Within HSE06 hybrid DFT, rhombohedral LaZnSbN in R3m, rhombohedral (constrained to the LaZnAsN lattice) is found to have a calculated bandgap of 0.0 eV.
A15 Ti₃Au was studied in GGA-PBEsol, where its volume equals 16 Å³ per atom. In the lab, it shows a volume of 16.54 Å³/atom (diffraction).
cubic YRhTe in F4̄3m, cubic was studied in r2SCAN meta-GGA, where its harmonic mean of the directional hole effective masses equals 0.157 m₀.
tetragonal Y₂ZrC₃ in I4/mmm, tetragonal was studied in BEEF-vdW, where its formation energy per atom equals -0.3 eV/atom.
rhombohedral CsCaN₃O₆ in R3, rhombohedral was studied in r2SCAN-L, where its volume equals 15 Å³ per atom.
Within GGA-PBEsol, stannite-type Cu₂CdSiTe₄ (remark: without LO-TO splitting) is found to have a highest-frequency Γ mode without LO–TO splitting of 349 cm^-1.
tetragonal Mn₂IrGe in P4/mmm, tetragonal was studied in r2SCAN meta-GGA (remark: without LO-TO splitting), where its highest-frequency Γ mode without LO–TO splitting equals 280 cm^-1.
trigonal K₃NaMoWO₈ in P3m1, trigonal was studied in HSE06 hybrid DFT, where its volume equals 18 Å³ per atom.
BePbN2 in I-42d was studied in GGA-PBEsol, where its lowest zone-centre optic mode frequency (negative when imaginary) equals 115.3 cm^-1.
Within GGA-PBEsol, trigonal Si₂CGe in P3m1, trigonal ((0001)-plane biaxial strain: +2.4%) is found to have an average DOS within approximately ±0.2 eV of the Fermi level of 0.228 states/eV per atom, a ⟨v_F⟩ of 4.614 10⁵ m/s, an orientationally averaged unscreened plasma frequency of 3.142 eV, a free-carrier plasma energy in the ab plane of 3.620 eV, a c-axis Drude plasma frequency of 1.845 eV and a product of resistivity and electron mean free path, averaged over directions of 25.78 10⁻¹⁶ Ω m².
LaLu3N2Se2F2 in Cm was studied in GGA-PBEsol (remark: doubtful), where its electron band mass equals 0.84 m₀.
rhombohedral Mg₂Zn₃SeTe₄ in R3m, rhombohedral was studied in GGA-PBEsol, where its lowest zone-centre optic mode frequency (negative when imaginary) equals 27.97 cm^-1.
Within r2SCAN meta-GGA, monoclinic Cs₂NaInI₄ in P2/m, monoclinic is found to have an electron band mass of 0.57 m₀.
Within PET-OMat-S (machine-learned potential), beta-Nb₂C in P3̄1m, trigonal is found to have a volume of 14 Å³ per atom.
monoclinic TeSe₂ in C2/m, monoclinic (-1% axial strain in the [001] direction) was studied in optPBE-vdW, where its volume equals 29 Å³ per atom.
tetragonal SrHfPd₂Al in I4̄m2, tetragonal was studied in MACE-MPA-0 (machine-learned potential), where its formation energy per atom equals -0.6 eV/atom.
Within PBEsol+SOC, YCrF6 in R-3 is found to have a magnetic moment per atom of 0.4 μB per atom.
rhombohedral Mg₅SSe₃Te in R3m, rhombohedral was studied in GGA-PBEsol, where its electron band mass equals 0.20 m₀.
L12-ordered Ni₃Co ((001)-plane biaxial strain: +1.6%) was studied in r2SCAN+SOC (remark: doubtful: the cells may be in different spin or electronic states, so their differences needn't come from the stated change), where its average DOS within approximately ±0.2 eV of the Fermi level equals 1.153 states/eV per atom, its max. atomic spin moment m_s equals 2.018 Bohr magnetons and its maximum absolute m_orb over all atomic sites equals 0.083 Bohr magnetons. When unstrained Ni3Co (Fm-3m) is measured, the ordered moment is 1.9 μB (for Co, neutron diffraction).
tetragonal Ti₄Ru₄C₃N in I4mm, tetragonal was studied in BEEF-vdW, where its average DOS within approximately ±0.4 eV of the Fermi level equals 0.576 states/eV per atom.
cubic PbHg₃Te₄ in P4̄3m, cubic was studied in SG4, where its G_VRH equals 4.36 GPa, its Young's modulus (Voigt–Reuss–Hill average) equals 12.57 GPa, its C11 equals 42.99 GPa, its C12 equals 32.92 GPa, its C44 equals 3.96 GPa and its ν (Hill average) equals 0.442.
cubic LaNi₂ in Fd3̄m, cubic (constrained to the LaRh₂ lattice) was studied in HSE06 hybrid DFT, where its spin polarization near the Fermi level equals 2.30 % and its max. atomic spin moment m_s equals 0.659 Bohr magnetons.
Within MS0, Ti6P in P-31m is found to have a formation energy per atom of -0.2 eV/atom.
Within M11-L, As4Se5 in P21/m (at 3 GPa) is found to have a calculated E_g^dir of 1.587 eV.
Within rSCAN, tetragonal Pd₅ZnSe in P4/mmm, tetragonal (remark: doubtful: it includes the strain energy of another functional's geometry) is found to have a formation energy per atom of -0.3 eV/atom.
CoIrGe2 in Pmn21 (-2% uniaxial strain along [010]) was studied in HSE06 hybrid DFT (remark: doubtful: it relaxed to a cell whose proportions differ from the given one's by over 8%), where its lowest zone-centre optic mode frequency (negative when imaginary) equals 84.98 cm^-1.
Within PET-OMat-S (machine-learned potential), trigonal Nb₅TiCN₅ in P3m1, trigonal is found to have a formation energy per atom of -1.1 eV/atom.
Within DFT-LDA, trigonal NaLiNb₂S₄ in P3̄m1, trigonal is found to have a C13 of 44.49 GPa, a C33 of 145.4 GPa, a C44 of 52.37 GPa, a ν (Hill average) of 0.228, a polycrystalline longitudinal sound velocity of 6.216 km/s and a polycrystalline transverse sound velocity of 3.690 km/s.
Within GGA-PBEsol, orthorhombic V₂ZrTiN₄ in Cmmm, orthorhombic (remark: not the ground state; doubtful) is found to have a formation energy per atom of -1.5 eV/atom.
Within DFT-LDA, monoclinic K₂Li₂PbO₄ in C2/m, monoclinic is found to have an electron band mass of 0.43 m₀.
Within PET-MAD-S 1.6+D3(BJ) (machine-learned potential), orthorhombic HfTiSi₂O₈ in C222, orthorhombic (-0.75% axial strain in the [010] direction) is found to have a volume of 11 Å³ per atom.
tetragonal HfSc₃Ga₄Sb₄ in I4mm, tetragonal was studied in vdW-DF-cx (remark: doubtful: it includes the strain energy of another functional's geometry), where its formation energy per atom equals -0.5 eV/atom.